When YScAlN3 (P3m1) (-3% (0001) biaxial strain) is calculated with HSEsol, the calculated band gap is 1.13 eV. When rock-salt SnSe (Fm-3m) is calculated with PBE, the longitudinal sound velocity v_l (polycrystalline) is 3.858 km s⁻¹, the aggregate shear-wave velocity V_S is 2.218 km s⁻¹ and the Debye characteristic temperature from elastic data is 242.3 K. In the lab, SnSe (Pnma) shows a transverse speed of sound of 1250 m/s, or 1.25 km/s (ultrasonic pulse echo). In the lab, SnSe (orthorhombic distorted rock salt, Pnma) shows a Debye temperature of 188 K (300 K). In the lab, SnSe (α, Pnma) shows a longitudinal speed of sound of 2717 m/s. We ran PBEsol on ZrVC (R3m) and found that its density of electronic states g(E) within roughly 0.2 eV on either side of the Fermi level is 0.825 states/eV per atom, its ⟨v_F⟩ is 3.072 10⁵ m/s, its Hill-averaged shear modulus G_H is 60.35 GPa, its VRH Young's modulus is 161.6 GPa, its second-order elastic constant C11 is 296.3 GPa and its second-order elastic constant C12 is 110.2 GPa. When cubic Na3SbSe4 (I-43m) is calculated with PET-OMat-S (machine-learned potential), the volume is 27.0 Å3/atom. In the lab, it shows a volume of 26.38 Å³/atom (diffraction). When ZrTi2C3 (P-3m1) is calculated with PET-OMAD-S (machine-learned potential), the volume is 10.9 Å3/atom. We ran PET-OMAD-S (machine-learned potential) on LaAgPb2 (P4/nmm) (remark: without LO-TO splitting) and found that its top zone-centre optical mode is 125 cm⁻¹. We ran PBEsol on LiBGeSe4 (I-4) and found that its crystallographic density D_x is 4.356 g/cc, its ⟨d_NN⟩ is 2.176 angstrom, its a is 5.815 angstrom, its c-axis lattice parameter is 9.160 angstrom and its average distance from the Se site to its first coordination shell is 2.059 angstrom. We ran PET-OMAD-S (machine-learned potential) on CdZnTe2 (P-4m2) and found that its volume is 31.0 Å3/atom. When IrPdSi2 (P4/mmm) is calculated with PBEsol, the softest optical mode frequency at q = 0 (negative if unstable) is 60.36 cm⁻¹. When WGe2Ru (Fm-3m) is calculated with PBEsol, the crystallographic density D_x is 12.50 g/cc, the ⟨d_NN⟩ is 2.647 angstrom, the a is 6.114 angstrom and the average Ge-site bond length (8 nearest neighbors) is 2.647 angstrom. We ran PBEsol on NaInO2 (R-3m) (+1% uniaxial strain along [0001]) and found that its mean strain normal to the load axis is -0.145 %. We ran PBEsol on Cu3In2GaO6 (C2/m) and found that its volume is 12.7 Å3/atom. We ran PET-MAD-S 1.6 (machine-learned potential) on HfMoSi (P3m1) and found that its incompressibility is 145 GPa. We ran PBEsol on HfTiC2 (P4/mmm) and found that its longitudinal sound velocity v_l (polycrystalline) is 7.334 km s⁻¹, its aggregate shear-wave velocity V_S is 4.453 km s⁻¹ and its Debye characteristic temperature from elastic data is 655.6 K. We ran PBEsol on BaGaSiH (P3m1) and found that its second-order elastic constant C33 is 66.15 GPa, its second-order elastic constant C44 is 45.64 GPa, its ν_H is 0.185, its longitudinal sound velocity v_l (polycrystalline) is 4.708 km s⁻¹, its aggregate shear-wave velocity V_S is 2.927 km s⁻¹ and its Debye characteristic temperature from elastic data is 354.5 K. We ran PET-OMAD-S (machine-learned potential) on Ta2VN3 (P-6m2) (remark: without LO-TO splitting) and found that its top zone-centre optical mode is 625 cm⁻¹. We ran PBEsol on HfNbC2 (P4/mmm) and found that its incompressibility is 288 GPa. When zincblende GaSb (+2% (110) biaxial strain) is calculated with PBEsol, the crystallographic density D_x is 5.414 g/cc, the ⟨d_NN⟩ is 2.661 angstrom, the minimum distance from Ga to its nearest neighbors is 2.661 angstrom, the maximum first-shell bond length around gallium is 2.684 angstrom and the ε_zz (z normal to the (110) plane) is -1.064 %. Experimentally, unstrained GaSb (F-43m) has a density of 5.6 g/cm³. When TaMo2Pt (P42/mmc) is calculated with EAM (force field), the softest optical mode frequency at q = 0 (negative if unstable) is 87.34 cm⁻¹. We ran LDA on 2H-SnS2 (P-3m1) (-1% biaxial strain in the (0001) plane) and found that its strain energy is 2.194 meV per atom and its average in-plane normal stress (+ tensile, − compressive) is -1.593 GPa. We ran PBEsol on NiPtAl (I4mm) and found that its incompressibility is 207 GPa. We ran PBE on AgAl (P213) (at the lattice parameters of PdAl) and found that its density of electronic states g(E) within roughly 0.2 eV on either side of the Fermi level is 0.238 states/eV per atom. When ZnIn2Se4 (I-4) is calculated with PET-OMAD-S (machine-learned potential), the second-order elastic constant C44 is 24.58 GPa, the ν_H is 0.270, the longitudinal sound velocity v_l (polycrystalline) is 3.221 km s⁻¹, the aggregate shear-wave velocity V_S is 1.807 km s⁻¹ and the Debye characteristic temperature from elastic data is 201.0 K. When fcc Cu (ε = +3% along [111], all other strain components zero) is calculated with LDA (VWN), the density of electronic states g(E) within roughly 0.2 eV on either side of the Fermi level is 0.300 states/eV per atom, the ⟨v_F⟩ is 10.92 10⁵ m/s, the isotropically averaged Drude plasma energy is 9.002 eV, the intraband plasma frequency ω_p (E ∥ ab) is 9.017 eV, the ħω_p,c is 8.973 eV and the ρ_0λ averaged over transport directions is 6.659 10⁻¹⁶ Ω m². As measured, unstrained Cu (Fm-3m) has a plasma energy of 8.7 eV (Drude fit with constant interband permittivity), a plasma energy of 8.9 eV and a plasma energy of 9.3 eV (bulk, Drude parameter).